Calculated properties

In4Al3N6As (space group No. 160) / PBEsol+D3(BJ) / computed electronic band gap: 0.0 eV
calcium silicon nitride (CaSiN2) (space group No. 122) / DFT (LDA) / mh* (harmonic average over directions): 1.211 m_e
BaMn2PbGe (space group No. 63) / PBEsol+DMFT (remark: not the ground state) / largest lasting magnetic moment of any d shell in the paramagnetic regime: 3.374 Bohr magnetons / maximum equal-time d-shell moment: 3.551 Bohr magnetons
MgLi2SiSSe3 (space group Cm) / DFT (LDA) / computed electronic band gap: 2.4 eV
Ru2Rh (space group R32) / DFT-PBEsol / 300 K lattice-scattering resistivity in the basal plane: 10.73 μΩ cm / phonon-limited resistivity along the c axis at room temperature: 8.940 μΩ cm / electron-phonon mass enhancement parameter λ: 0.367 / electron MFP at room temperature: 7.928 nm
Al3P2As (space group No. 44) / PET-OMAD-S (machine-learned potential) / ΔHf: -0.5 eV atom⁻¹
TiGaSi (space group No. 63) / DFT-r2SCAN / unit cell dimension a: 3.646 Å / unit cell dimension b: 13.59 Å / cell parameter along the c axis: 3.619 Å / density ρ: 5.396 g/cm^3 / average nearest-neighbor distance: 2.546 Å / smallest first-neighbour distance of silicon: 2.466 Å
tricarbon disulfide (C3S2) (space group No. 64) / optPBE-vdW / computed electronic band gap: 2.0 eV
AlInSb2 (space group No. 115) / LAK / atomic volume: 34 Å³ per atom
CuIn2PSe2 (space group No. 119), at 8 GPa / evGW0@r²SCAN / computed electronic band gap: 0.6 eV
MgLa2TiO6 (space group No. 12), +2.4% uniaxial strain along [001] / DFT-PBEsol / frequency of the lowest Γ-point optical mode (negative values denote imaginary frequencies): 89.73 cm-1 / mean high-frequency relative permittivity: 5.332 / n∞ (orientational average): 2.309
D022 NbNi3, +2% uniaxial strain along [001], other dimensions held / DFT-PBEsol / average DOS within approximately ±0.2 eV of the Fermi level: 0.424 states/eV per atom / average Fermi velocity: 3.976 10⁵ m/s / strain energy per atom: 4.927 meV/atom / uniaxial tensile stress (negative in compression): 6.512 GPa
AgNaSn2I6 (space group No. 146) / SevenNet-0 (machine-learned potential) / bulk elastic modulus: 11 GPa
TlInCl3 (space group No. 146), -0.75% biaxial strain in the (0001) plane / DFT-PBEsol / frequency of the lowest Γ-point optical mode (negative values denote imaginary frequencies): 32.79 cm-1 / mean high-frequency relative permittivity: 4.316 / n∞ (orientational average): 2.078
wurtzite magnesium selenide (space group No. 186), -3% biaxial strain in the (10-10) plane / BLYP / computed electronic band gap: 2.6 eV [experiment: unstrained MgSe (zinc blende, F-43m): band gap 4.05 eV (300 K)]
NaBaAgVSe4 (space group No. 82) / PBEsol+SOC / magnetic moment: 0.1 μ_B/atom
PtAl7 (space group No. 10) / DFT-PBEsol (remark: without LO-TO splitting) / maximum zone-center phonon frequency (no LO-TO splitting): 362 cm-1
Sr3AsBr3 (space group No. 221) / DFT-r2SCAN (remark: without LO-TO splitting) / maximum zone-center phonon frequency (no LO-TO splitting): 150 cm-1
CsCl-type PdLi (space group Pm-3m) / DFT-PBEsol / atomic volume: 13 Å³ per atom [experiment: volume 13.19 Å³/atom (diffraction)]
W4VN5 (space group No. 187) / MACE-MPA-0 (machine-learned potential) / elastic constant C44: 164.3 GPa / Poisson's ratio (Voigt–Reuss–Hill average): 0.308 / polycrystalline longitudinal sound velocity: 6.885 km s⁻¹ / shear sound speed (polycrystalline): 3.628 km s⁻¹ / ΘD (elastic): 567.8 K
YRhCoP2 (space group No. 119) / DFT-PBEsol (remark: not the ground state) / shear sound speed (polycrystalline): 3.405 km s⁻¹ / ΘD (elastic): 465.4 K
HfPdCu4 (space group No. 216) / PET-OMat-S (machine-learned potential) / bulk elastic modulus: 152 GPa
Na2ScPS4 (space group P2/m) / r²SCAN+D3(BJ)-ATM / average electron effective mass: 0.30 m_e
LiZrPtIn (space group F-43m) / DFT-r2SCAN / atomic volume: 17 Å³ per atom